Simulation summary

orthorhombic CuTiB (Cmcm)
functional: HSE06 hybrid DFT
DOS within ~0.2 eV of EF: 0.257 states/eV per atom

trigonal Nb3Ta2HfC6 (P3m1), neutral tantalum vacancy (VTa) (site 2 of 2), 48-atom supercell
functional: r2SCAN meta-GGA
average displacement of first-nearest-neighbor atoms away from the defect site: 0.060 Å
max. displacement of host atoms: 0.085 Å

Sc2SeS (P63/mmc)
functional: SCAN+rVV10
DOS within ~0.4 eV of EF: 0.396 states/eV per atom

MgO (P63mc), (11-20) surface, 8.1 Å film
functional: DFT (PBEsol)
electron affinity χ: 2.6 eV
experiment: MgO (Fm-3m): electron affinity 1 eV

K2AlF6 (P-3m1), (10-10) surface, 9.7 Å film
functional: DFT (PBEsol)
remark: doubtful: a missing or small moment may come from starting with too little spin, or none
calculated electronic band gap: 0.0 eV

orthorhombic Cu2PdSe4 (Imma), neutral selenium vacancy (VSe) (next to 2 Cu and 2 Pd), 28-atom supercell, elemental reference states
functional: DFT (PBEsol)
formation enthalpy: 1.0 eV

monoclinic Ag11NaSb4O16 (P2)
functional: r2SCAN meta-GGA
hole effective mass (harmonic mean over directions): 2.201 m_e

triclinic ordered ZrS0.4Se1.6 (P-1), bismuth at the sulfur position (BiS), 1/4 substitution
functional: r²SCAN+D3(BJ)
substitutional energy: 3.4 eV

chalcopyrite CuGaTe2 (I-42d), Mn substituting for Ga, 1 in 10
functional: r²SCANh
remark: doubtful
total spin magnetic moment of the cell: 4 μ_B

CoRhF6 (R-3), (11-20) surface, 5.0 Å film
functional: r²SCAN+rVV10
maximum site-projected spin moment: 2.968 μ_B

monoclinic Mo2S2SeTe (Pm), 2D sheet, thickness of 2 layers
functional: rVV10
remark: doubtful
electron affinity χ: 4.0 eV

tetragonal Ni2TaMg (P4/mmm), zirconium at the tantalum position (ZrTa), 1/8 substitution
functional: DFT (PBEsol)
substitutional energy: -0.3 eV

tetragonal Sn4Cu3AgCa2 (P-4m2), neutral antisite copper on the tin sublattice (CuSn) (site 1 of 3), 30-atom supercell
functional: rev-vdW-DF2
DOS within ~0.4 eV of EF: 0.416 states/eV per atom

PtCoSe4, 2D sheet
functional: rev-vdW-DF2
work function Φ: 5.6 eV

MgS (P63mc)
functional: DFT-LDA
calculated electronic band gap: 3.0 eV

orthorhombic Ag3Au (Cmcm), (001) surface, 9.4 Å slab
functional: DFT (PBEsol)
surface energy: 1.0 J/m²

LaRuIrB2 (I-4m2), (100) surface, 3.9 Å film
functional: DFT-LDA
calculated electronic band gap: 0.0 eV

NpAsSe (P4/nmm), neutral Se vacancy, 24-atom cell
functional: r2SCAN meta-GGA
DOS within ~0.4 eV of EF: 0.684 states/eV per atom
DOS spin polarization near EF: 72.19 %
total spin magnetic moment of the cell: 30.86 μ_B
maximum site-projected spin moment: 3.820 μ_B

monoclinic Cu4NiCo (Cm)
functional: DFT (PBEsol)
length of lattice vector a: 9.349 Å
length of lattice vector b: 2.460 Å
c: 5.948 Å
ρ: 9.353 g/cm3
mean nearest-neighbour distance: 2.442 Å
β angle of the conventional unit cell: 105.2 degrees

Y3Ni8Ag (R3m), Sr substituting for Y (next to 12 Ni and 4 Y), 1 in 9
functional: r²SCAN+SOC
DOS within ~0.4 eV of EF: 0.803 states/eV per atom

tetragonal MoTa (P4/nmm), (100) surface, 9.6 Å slab
functional: vdW-DF3-opt1
remark: doubtful
DOS within ~0.2 eV of EF: 0.978 states/eV per atom

AgSbTe2 (Fd-3m)
functional: r2SCAN meta-GGA
cell volume per atom: 28 Å³/atom
experiment: AgSbTe2 (P4/mmm): volume 27.91 Å³/atom (293 K, diffraction)

orthorhombic FeRuLa2Si4 (Amm2), neutral ruthenium vacancy (VRu), 32-atom supercell
functional: DFT (PBEsol)
DOS within ~0.4 eV of EF: 0.587 states/eV per atom

monoclinic Al4AgMgBa2 (C2/m)
functional: DFT (PBEsol)
K0: 39 GPa

hexagonal Cd2Ca (P6_3/mmc), (10-10) surface, 15.4 Å slab
functional: DFT-LDA
remark: doubtful: it includes the strain energy of another functional's geometry
surface energy: 0.8 J/m²

rhombohedral Sn5Si2Ge7 (R3m), neutral tin vacancy (VSn) (site 5 of 5), 42-atom supercell
functional: rev-vdW-DF2
remark: doubtful: a label or description may not fit the structure that was computed
DOS within ~0.4 eV of EF: 0.211 states/eV per atom

PbHg3Se4 (I-42m)
functional: DFT (PBEsol)
remark: doubtful
cell volume per atom: 31 Å³/atom

tetragonal Bi2AuCa (P4/nmm), neutral gold vacancy (VAu), 32-atom supercell
functional: r²SCAN+D3(BJ)-ATM
DOS within ~0.4 eV of EF: 0.515 states/eV per atom

orthorhombic Zn3SSeTe (Imm2)
functional: DFT (PBEsol)
hole effective mass (harmonic mean over directions): 0.232 m_e
Hill-averaged shear modulus GH: 28.13 GPa
E_Hill: 73.45 GPa
Poisson's ratio (Voigt–Reuss–Hill average): 0.305
speed of sound (longitudinal, polycrystalline): 4.380 km s⁻¹

cubic Fe13Ge3 (Pm-3m), palladium at the germanium position (PdGe), 1/6 substitution
functional: DFT (PBEsol)
substitutional energy: 1.4 eV

Hf3Zr3AuSb2 (P-62m)
functional: DFT (PBEsol)
cell volume per atom: 21 Å³/atom

tetragonal AgRh2Zr2 (P4/mbm), (100) surface, 11.2 Å slab
functional: WC
remark: doubtful: it includes the strain energy of another functional's geometry
surface energy: 2.1 J/m²